{"compound": "Cs2HgTiF6", "space_group": "Fm-3m", "system": "external pressure of 3 GPa", "method": "PET-OMat-S (machine-learned potential)", "volume per atom [Å³/atom]": 20.8}
{"compound": "ordered Mg0.25Cd0.5Zn0.25S", "space_group": "P3m1", "method": "DFT (LDA)", "volume per atom [Å³/atom]": 21.9}
{"compound": "PdNi3Si2", "space_group": "P-3m1", "method": "MACE-MPA-0 (machine-learned potential)", "volume per atom [Å³/atom]": 11.8}
{"compound": "Sr2InTaO6", "space_group": "C2/m", "method": "DFT (LDA)", "volume per atom [Å³/atom]": 13.0, "experiment": "volume 13.61 Å³/atom (diffraction)"}
{"compound": "Al2Cu", "space_group": "I4/mmm", "method": "EAM (force field)", "volume per atom [Å³/atom]": 13.4, "experiment": "Al2Cu (I4/mcm): volume 14.96 Å³/atom (diffraction)"}
{"compound": "WIr3O8", "space_group": "C2/m", "system": "+1.5% biaxial strain in the (100) plane", "method": "PET-MAD-S 1.6 (machine-learned potential)", "volume per atom [Å³/atom]": 11.0}
{"compound": "rutile titanium(IV) oxide", "space_group": "P42/mnm", "method": "PW91", "volume per atom [Å³/atom]": 10.6, "experiment": "volume 10.39 Å³/atom (300 K, diffraction)"}
{"compound": "Zr4CN3", "space_group": "R-3m", "system": "-1.2% biaxial strain in the (0001) plane", "method": "DFT-PBEsol", "volume per atom [Å³/atom]": 11.9}
{"compound": "ordered W0.5Mo0.5N", "space_group": "P3m1", "system": "-3% equibiaxial strain in (10-10)", "method": "DFT-PBE", "volume per atom [Å³/atom]": 11.8}
{"compound": "BaZrGe2", "space_group": "Pmn21", "system": "+2% uniaxial strain along [010]", "method": "MACE-MPA-0 (machine-learned potential)", "volume per atom [Å³/atom]": 25.0}
{"compound": "AgCuIn2Se4", "space_group": "C2", "method": "DFT-PBE", "volume per atom [Å³/atom]": 27.2}
{"compound": "Na2CdPb", "space_group": "F-43m", "method": "PET-MAD-S 1.6 (machine-learned potential)", "volume per atom [Å³/atom]": 24.9, "experiment": "volume 25.22 Å³/atom (diffraction)"}
{"compound": "ordered W0.5Mo0.5PBr", "space_group": "P-6m2", "method": "PBE+D3(BJ)", "volume per atom [Å³/atom]": 17.6}
{"compound": "CdMgAsCl", "space_group": "P3m1", "method": "DFT (LDA)", "volume per atom [Å³/atom]": 26.5}
{"compound": "NaPSeTe", "space_group": "P3m1", "method": "DFT-PBEsol", "volume per atom [Å³/atom]": 30.9}
{"compound": "Al2PAs", "space_group": "R3m", "system": "-3.6% biaxial strain in the (11-20) plane", "method": "DFT-r2SCAN", "volume per atom [Å³/atom]": 20.7}
{"compound": "thallium tetrachlorozincate (Tl2ZnCl4)", "space_group": "P21", "method": "DFT-PBE", "volume per atom [Å³/atom]": 32.0}
{"compound": "ordered Sn1.5Ge0.5C", "space_group": "P3m1", "method": "DFT (LDA)", "volume per atom [Å³/atom]": 19.6}
{"compound": "MoRe3", "space_group": "P-6m2", "method": "DFT-PBEsol", "volume per atom [Å³/atom]": 14.8}
{"compound": "CoPd", "space_group": "Imma", "method": "DFT-PBE", "volume per atom [Å³/atom]": 13.3}
{"compound": "Ag4InBi", "space_group": "P-6m2", "method": "DFT-r2SCAN", "volume per atom [Å³/atom]": 21.1}
{"compound": "RuCuAl2", "space_group": "Amm2", "system": "-2% equibiaxial strain in (001)", "method": "PET-OMat-S (machine-learned potential)", "volume per atom [Å³/atom]": 13.2}
{"compound": "HgZn3Se2Te2", "space_group": "Pmm2", "system": "+0.5% biaxial strain in the (001) plane", "method": "DFT-r2SCAN", "volume per atom [Å³/atom]": 27.3}
{"compound": "ReSSe", "space_group": "P-6m2", "method": "DFT (LDA)", "volume per atom [Å³/atom]": 17.4}